B1 CdO
functional: SevenNet-0 (machine-learned potential)
V/N: 14 Å^3/atom
observed: volume = 12.95 Å³/atom (diffraction)

matlockite-type GdOCl(100) slab, 9.7 Å film
functional: GGA-PBEsol
surface formation energy: 0.8 J/m2

AlGa<sub>2</sub>NAs<sub>2</sub>(010) slab (No. 8), 3.7 Å film
functional: mBEEF
remark: doubtful: it includes the strain energy of another functional's geometry
surface formation energy: 0.4 J/m2

ZrCoSi3 (Cmmm)
functional: r²SCAN
D(E) averaged from about 0.2 eV below to about 0.2 eV above E<sub>F</sub>: 0.292 states/eV per atom

AlCuNi<sub>2</sub>(100) slab (No. 119), 7.1 Å film
functional: MGGAC
D(E) averaged from about 0.2 eV below to about 0.2 eV above E<sub>F</sub>: 0.701 states/eV per atom

In5GaP2As4 (P3m1), neutral In-on-P antisite (next to 4 In), 36-atom cell, from the pure elements
functional: PET-OMat-S (machine-learned potential)
formation enthalpy: 2.1 eV

Sr<sub>2</sub>RbO<sub>6</sub>I (No. 148), S<sub>I</sub> center, 1 in 4
functional: HSE
cell length a: 6.245 Å
c lattice constant: 14.29 Å
⟨d<sub>NN</sub>⟩ (dopant site, 6-fold coordination): 1.666 Å
atomic volume change ΔΩ/Ω<sub>0</sub>: -3.366 %

ordered Ti<sub>2</sub>CS<sub>0.5</sub>Se<sub>0.5</sub>(11-20) slab (No. 187), 4.8 Å film
functional: HSE
remark: doubtful: it includes the strain energy of another functional's geometry
surface formation energy: 2.2 J/m2

YCuSi (Pmmm), neutral B interstitial, 24-atom cell
functional: MS-B86bl
D(E) averaged from about 0.4 eV below to about 0.4 eV above E<sub>F</sub>: 0.459 states/eV per atom

ZrSrPI (No. 160), Na<sub>Sr</sub> center, 1 in 7
functional: sX-LDA
remark: doubtful: the average over energy may be far from the value at the Fermi level itself, and can even change the other way
D(E) averaged from about 0.4 eV below to about 0.4 eV above E<sub>F</sub>: 0.446 states/eV per atom

BiInTi<sub>4</sub>N<sub>2</sub>(11-20) slab (No. 187), 4.8 Å film
functional: PET-OMAD-S (machine-learned potential)
surface formation energy: 1.6 J/m2

ordered Sn<sub>0.5</sub>Ge<sub>0.5</sub>O<sub>2</sub> (No. 47)
functional: optB86b-vdW
remark: doubtful: it includes the strain energy of another functional's geometry
formation energy from the elements: -1.8 eV/atom